First-principles data

Task: estimate the r2SCAN meta-GGA result for ZrCr2Al4 (space group I4/mmm).
Answer: V/N 15.9 Å3/atom

Q: What does r2SCAN meta-GGA give for Cu3SrAs2 (space group No. 12)?
A: The V/N is 17.9 Å3/atom.

Q: What does r²SCAN+rVV10 give for ThAc3Cs3Se8 (space group No. 166)?
A: The V/N is 39.9 Å3/atom.

Q: What does r2SCAN meta-GGA give for aluminum metaphosphate (AlP3O9) (space group No. 9)?
A: The V/N is 11.7 Å3/atom.
In the lab, AlP3O9 (P21/c) shows a volume of 13.98 Å³/atom (296 K, diffraction).

Task: estimate the r²SCAN+rVV10 result for GaNaPo2 (space group No. 140).
Answer: V/N 30.5 Å3/atom

Task: estimate the r²SCAN+U+rVV10 result for lead manganite (PbMnO3) (space group No. 13).
Answer: V/N 14.7 Å3/atom

Q: What does r2SCAN meta-GGA give for NaCO2Br (space group No. 12)?
A: The V/N is 20.8 Å3/atom.

Q: What does r²SCAN+rVV10 give for Sn2NpK3Te6 (space group No. 12)?
A: The V/N is 35.7 Å3/atom.

Q: What does r2SCAN meta-GGA give for ZnLa7 (space group No. 225)?
A: The V/N is 33.0 Å3/atom.

Task: estimate the r²SCAN+rVV10 result for SnGe2Se3 (space group No. 11).
Answer: V/N 25.3 Å3/atom

Q: What does r2SCAN meta-GGA give for CuHo2B8O16 (space group No. 55)?
A: The V/N is 9.7 Å3/atom.
In the lab, it shows a volume of 9.81 Å³/atom (diffraction).

Q: What does r²SCAN+rVV10 give for CsCuUS4 (space group P21/m)?
A: The V/N is 24.0 Å3/atom.

Task: estimate the r2SCAN meta-GGA result for Pd3AuZn4 (space group P4/mmm).
Answer: V/N 14.4 Å3/atom

Task: estimate the r2SCAN meta-GGA result for Mn4Co8Ga3As (space group R-3m).
Answer: V/N 11.5 Å3/atom

Q: What does r2SCAN meta-GGA give for Cs2LaF6 (space group P-62m)?
A: The V/N is 19.9 Å3/atom.

Task: estimate the r2SCAN meta-GGA result for Cu2YSi2 (space group No. 129).
Answer: V/N 15.6 Å3/atom

Task: estimate the r2SCAN meta-GGA result for Pd2Fe (space group No. 71).
Answer: V/N 14.2 Å3/atom

Q: What does r²SCAN+U give for PtMn2Ba4O10 (space group No. 64)?
A: The V/N is 14.4 Å3/atom.

Task: estimate the r2SCAN meta-GGA result for MnCuSe4 (space group No. 14).
Answer: V/N 20.4 Å3/atom

Task: estimate the r2SCAN meta-GGA result for Ag6Y5La (space group No. 65).
Answer: V/N 24.5 Å3/atom

Q: What does r2SCAN meta-GGA give for Al5Pd6 (space group No. 71)?
A: The V/N is 14.8 Å3/atom.

Q: What does r²SCAN+rVV10 give for Rb3Tl3PuBr8 (space group R-3m)?
A: The V/N is 40.0 Å3/atom.

Task: estimate the r2SCAN meta-GGA result for Mg2K4Cs2O5 (space group No. 12).
Answer: V/N 21.6 Å3/atom

Q: What does r2SCAN meta-GGA give for CoYH4 (space group No. 63)?
A: The V/N is 8.2 Å3/atom.

Q: What does r²SCAN+U+rVV10 give for WCs3Cl7 (space group No. 127)?
A: The V/N is 32.3 Å3/atom.

Q: What does r2SCAN meta-GGA give for La3IrAg2 (space group Cmmm)?
A: The V/N is 25.9 Å3/atom.

Task: estimate the r2SCAN meta-GGA result for Ba3PaPu2O9 (space group C2/m).
Answer: V/N 17.3 Å3/atom

Q: What does r2SCAN meta-GGA give for Y5RuAg4 (space group P4/mmm)?
A: The V/N is 22.9 Å3/atom.

Task: estimate the r2SCAN meta-GGA result for Zn2GaAl (space group P4/mmm).
Answer: V/N 15.5 Å3/atom

Q: What does r2SCAN meta-GGA give for sodium tetrahydroxozincate (Na2Zn(OH)4) (space group No. 14)?
A: The V/N is 9.5 Å3/atom.

Task: estimate the r2SCAN meta-GGA result for TiAs2 (space group Pnma).
Answer: V/N 16.8 Å3/atom

Task: estimate the r²SCAN+rVV10 result for Ba2Ge2Se5 (space group No. 62).
Answer: V/N 29.4 Å3/atom